Benchmark for InZr3C2 (P63/mmc)

### Lattice constant a
| source | value | notes |
|---|---|---|
| expt. | 3.352 Å | - |
| r2SCAN | 3.364 Å | calculated |

### Lattice constant c
| source | value | notes |
|---|---|---|
| expt. | 20.252 Å | - |
| r2SCAN | 20.39 Å | calculated |